CoMnSb₂As₂ [Pm, monoclinic], at 4 GPa
functional: DFT-LDA
magnetization M: 0.11 μ_B/atom

Ti3Co3Ge2Si [P-62m]
functional: PW91
magnetization M: 0.08 μ_B/atom

SrScFe2O5 [Pmma]
functional: PBE+U
magnetization M: 0.11 μ_B/atom

TiWMoHfO₈ [Pmmm, orthorhombic], +1% biaxial strain in the (100) plane
functional: DFT (PBE)
magnetization M: 0.20 μ_B/atom

SnVSSe₃, ultrathin sheet
functional: DFT (PBE)
magnetization M: 0.13 μ_B/atom

Ba2FeSnO6 [P4/mmm]
functional: DFT-LDA
magnetization M: 0.37 μ_B/atom

BiFeO₃ (bismuth ferrite) [R3c, rhombohedral], -1% biaxial strain in the (0001) plane
functional: DFT (PBEsol)
remark: not the ground state
magnetization M: 0.62 μ_B/atom
measured: BiFeO3 (perovskite): saturation moment per atom = 0.01 μB (in a saturating field, 5 K, weak ferromagnetism of canted antiferromagnet, epitaxial film, SQUID magnetometry)

NiPtCo₆Fe₆ [P4mm, tetragonal], +1% biaxial strain in the (100) plane
functional: DFT (PBE)
magnetization M: 2.01 μ_B/atom

Fe₂BiTiO₆ [R3, rhombohedral], -2.4% uniaxial strain along [0001], other dimensions held
functional: DFT (PBEsol)
magnetization M: 0.00 μ_B/atom

K2CoSiO4 [Pc]
functional: PBE+U
magnetization M: 0.38 μ_B/atom

MnSr₂O₃Cl [P4/nmm, tetragonal], spins ferromagnetic
functional: DFT-LDA
magnetization M: 0.57 μ_B/atom

Fe3CoB4 [Pm]
functional: DFT (PBE)
magnetization M: 0.41 μ_B/atom

Ni [Fm-3m], spins alternating (001) planes
functional: WC
magnetization M: 0.00 μ_B/atom
measured: Ni (Fm-3m): saturation moment per atom = 0.606 μB (at absolute zero)

Ba2RuTaO6 [Fm-3m]
functional: TPSS
magnetization M: 0.10 μ_B/atom

NiCr₃Li₃O₈ [R3̄m, rhombohedral]
functional: DFT (r2SCAN)
magnetization M: 0.60 μ_B/atom

GaVMg₂O₅ [Cc, monoclinic]
functional: DFT (r2SCAN)
magnetization M: 0.22 μ_B/atom

Mn₄Ca₅O₉ [Cm, monoclinic]
functional: PBE+U
magnetization M: 0.00 μ_B/atom

half-Heusler NiMnSb [F4̄3m, cubic]
functional: DFT (r2SCAN)
magnetization M: 1.35 μ_B/atom
measured: saturation moment per atom = 1.28 μB (C1b)

VGaCSi [P3m1, trigonal]
functional: DFT (PBE)
magnetization M: 0.12 μ_B/atom

L12 Fe3Ni [Pm-3m]
functional: RPBE
magnetization M: 2.10 μ_B/atom

bcc Fe [Im-3m]
functional: DFT (PBEsol)
magnetization M: 2.12 μ_B/atom
measured: saturation moment per atom = 2.22 μB (ground state)

TiScLa₂O₆ [P4/mmm, tetragonal], at 2 GPa
functional: DFT (PBE)
remark: doubtful
magnetization M: 0.04 μ_B/atom

MnCo₃Fe₄ [P4/mmm, tetragonal]
functional: LAK
magnetization M: 2.46 μ_B/atom

Mn₂AsBr [P3m1, trigonal], at 2 GPa
functional: r2SCAN+rVV10
magnetization M: 0.00 μ_B/atom

L10 NiPd [P4/mmm, tetragonal]
functional: DFT-LDA
magnetization M: 0.53 μ_B/atom

NiPS₃ (nickel phosphorus trisulfide) [C2/m, monoclinic], +6.75% shear strain between [100] and [010]
functional: PBE+D3(BJ)
magnetization M: 0.00 μ_B/atom

CdCl2-type cobalt chloride
functional: hybrid DFT (HSE06)
magnetization M: 1.00 μ_B/atom

CrAgAs₂O₇ [C2, monoclinic]
functional: PBE+U
magnetization M: 0.27 μ_B/atom

FeNi [R3̄m, rhombohedral]
functional: DFT (PBEsol)
magnetization M: 1.55 μ_B/atom
measured: Fe0.5Ni0.5 (alloy, Fm-3m): saturation moment per atom = 1.69 μB (experimental value quoted from Swartzendruber et al.)

Ni₆FeMn [P4/mmm, tetragonal], -1.2% biaxial strain in the (001) plane
functional: DFT (PBEsol)
magnetization M: 1.19 μ_B/atom

Co₂₁V₂C₆ [Fm3̄m, cubic]
functional: DFT (PBE)
magnetization M: 0.59 μ_B/atom

V₃CoNa₂O₈ [R3c, rhombohedral]
functional: PBE+U
magnetization M: 0.00 μ_B/atom